{"formula": "TaNb2Si5Ge", "sg": "P1", "xc": "PET-OMAD-S (machine-learned potential)", "energy of formation [eV/atom]": -0.6}
{"formula": "monoclinic MgPb4Se5", "sg": "C2/m, monoclinic", "case": "(100) slab, t_film = 12.2 Å", "xc": "HSE06 hybrid DFT", "calculated smallest direct gap [eV]": 1.564}
{"formula": "Mg2NiPdO6", "sg": "R3", "xc": "DFT (PBEsol)", "remark": "doubtful", "static permittivity": 13}
{"formula": "spinel GeCu2O4", "xc": "optPBE-vdW", "remark": "not the ground state; doubtful: the moment doesn't fit the electron count, so bands are partly filled on this k-mesh", "largest spin moment on one atom [μB]": 0.581, "measured": "ordered moment 0.89 μB (for Cu, 2 K, neutron powder diffraction)"}
{"formula": "Ti3Pt5Ag4", "sg": "Cm", "xc": "r2SCAN-L", "density of states within about 0.4 eV of the Fermi level [states/eV per atom]": 0.776}
{"formula": "Ru10SiGe", "sg": "C2/m", "xc": "WC", "density of states within about 0.4 eV of the Fermi level [states/eV per atom]": 1.065}
{"formula": "Ba2PtZn3Ga4", "sg": "P-4m2", "case": "neutral Ba interstitial, 30-atom cell, from the pure elements", "xc": "DFT (PBEsol)", "remark": "doubtful", "defect formation energy [eV]": 2.8}
{"formula": "tetragonal CuTiGe", "sg": "I4/mmm, tetragonal", "xc": "DFT (PBEsol)", "elastic constant C33 [GPa]": 289.0, "elastic constant C44 [GPa]": 68.63, "Poisson's ratio (Hill average)": 0.268, "longitudinal speed of sound in a polycrystal [km/s]": 6.007, "transverse speed of sound in a polycrystal [km/s]": 3.382, "elastic Debye temperature [K]": 462.9}